We ran PBEsol on MgS2 (No. 166) and found that its lattice constant a is 3.931 Å, its cell length c is 13.61 Å, its ρ is 2.418 g/cm3, its ⟨dNN⟩ is 2.252 Å, its shortest bond length from Mg to its first coordination sphere is 2.579 Å and its longest center-to-vertex distance in the Mg coordination polyhedron is 2.579 Å.

When Eu2CdZn (No. 123) (under 2 GPa) is calculated with PBEsol, the lattice constant a is 3.652 Å, the cell length c is 7.457 Å, the ρ is 8.041 g/cm3, the ⟨dNN⟩ is 3.152 Å, the shortest bond length from Cd to its first coordination sphere is 3.255 Å and the longest center-to-vertex distance in the Cd coordination polyhedron is 3.729 Å.

We ran PBE on MgZn7O8 (No. 6) (uniaxially strained by -1.5% along [001]) and found that its lattice constant a is 5.298 Å, its lattice parameter b is 3.307 Å, its cell length c is 11.19 Å, its ρ is 5.168 g/cm3, its ⟨dNN⟩ is 1.992 Å and its shortest bond length from O to its first coordination sphere is 1.979 Å.

When In4GaSb5 (R3m) (+1% uniaxial strain along [11-20]) is calculated with PBE, the lattice constant a is 4.636 Å, the cell length c is 56.68 Å, the ρ is 5.338 g/cm3, the ⟨dNN⟩ is 2.818 Å, the shortest bond length from Ga to its first coordination sphere is 2.703 Å and the longest center-to-vertex distance in the Ga coordination polyhedron is 2.803 Å.

We ran PBEsol on GeSi13 (No. 8) ((001)-plane biaxial strain: -4.5%) and found that its lattice constant a is 12.20 Å, its lattice parameter b is 3.683 Å, its cell length c is 11.94 Å, its ρ is 2.725 g/cm3, its ⟨dNN⟩ is 2.296 Å and its shortest bond length from Ge to its first coordination sphere is 2.332 Å.

When MoSeTe (No. 187) ((0001)-plane biaxial strain: -1%) is calculated with rev-vdW-DF2, the lattice constant a is 3.383 Å, the cell length c is 27.20 Å, the ρ is 7.453 g/cm3, the ⟨dNN⟩ is 2.618 Å, the shortest bond length from Te to its first coordination sphere is 2.707 Å and the longest center-to-vertex distance in the Te coordination polyhedron is 2.715 Å.

When InCu7O4 (No. 12) is calculated with PBE, the lattice constant a is 6.435 Å, the lattice parameter b is 6.066 Å, the cell length c is 9.217 Å, the ρ is 5.832 g/cm3, the ⟨dNN⟩ is 1.912 Å and the interaxial angle β in the conventional cell is 99.22 °.

We ran rVV10 on tin monoxide (No. 64) and found that its lattice constant a is 4.619 Å, its lattice parameter b is 5.316 Å, its cell length c is 12.24 Å, its ρ is 5.956 g/cm3, its ⟨dNN⟩ is 2.183 Å and its minimum distance from Sn to any other atom is 2.183 Å. When SnO (cubic or tetragonal) is measured, the density is 6.446 g/cm³.

We ran r2SCAN on Pb8Se7Te (No. 12) ((100)-plane biaxial strain: +2%) and found that its lattice constant a is 15.00 Å, its lattice parameter b is 8.973 Å, its cell length c is 7.778 Å, its ρ is 7.904 g/cm3, its ⟨dNN⟩ is 3.110 Å and its shortest bond length from Te to its first coordination sphere is 3.215 Å.

When HfSi3C2Ge2 (No. 156) is calculated with rev-vdW-DF2, the lattice constant a is 3.166 Å, the cell length c is 14.25 Å, the ρ is 5.801 g/cm3 and the ⟨dNN⟩ is 2.081 Å.

We ran PBEsol on germanium monosulfide (No. 160) and found that its lattice constant a is 3.759 Å, its ρ is 4.535 g/cm3, its ⟨dNN⟩ is 2.566 Å and its shortest bond length from S to its first coordination sphere is 2.566 Å. Experiment gives GeS (amorphous) a density of 3.31 g/cm³ (freshly precipitated powder).

When CuTaS3 (No. 62) ((001)-plane biaxial strain: +1%) is calculated with r2SCAN, the lattice constant a is 9.648 Å, the lattice parameter b is 3.548 Å, the cell length c is 11.77 Å, the ρ is 5.616 g/cm3, the ⟨dNN⟩ is 2.278 Å and the shortest bond length from S to its first coordination sphere is 2.269 Å. In the lab, CuTaS3 (Pnma) shows a = 9.49, b = 3.53, c = 11.82 Å (diffraction, on the paper's own axes).

We ran PBEsol on HfZr4V2N7 (No. 8) ((001)-plane biaxial strain: -1%) and found that its lattice constant a is 10.27 Å, its lattice parameter b is 3.097 Å, its cell length c is 9.473 Å, its ρ is 8.236 g/cm3, its ⟨dNN⟩ is 2.139 Å and its shortest bond length from Hf to its first coordination sphere is 2.170 Å.

When Mg5ZnS6 (No. 12) (uniaxially strained by -2% along [100]) is calculated with r2SCAN, the lattice constant a is 18.62 Å, the lattice parameter b is 3.670 Å, the cell length c is 6.353 Å, the ρ is 3.068 g/cm3, the ⟨dNN⟩ is 2.559 Å and the shortest bond length from S to its first coordination sphere is 2.534 Å.

When Hf6NiSb2 (P-62m) is calculated with PBEsol, the lattice constant a is 7.622 Å, the cell length c is 3.573 Å, the ρ is 12.68 g/cm3, the ⟨dNN⟩ is 2.770 Å, the shortest bond length from Ni to its first coordination sphere is 2.559 Å and the longest center-to-vertex distance in the Ni coordination polyhedron is 2.559 Å. Experimentally, it has a = 7.64, c = 3.641 Å (polycrystal, powder XRD).

We ran r2SCAN on MoV3O8 (No. 8) (under 9 GPa) and found that its lattice constant a is 12.19 Å, its lattice parameter b is 3.663 Å, its cell length c is 6.282 Å, its ρ is 4.769 g/cm3, its ⟨dNN⟩ is 1.793 Å and its shortest bond length from Mo to its first coordination sphere is 1.902 Å.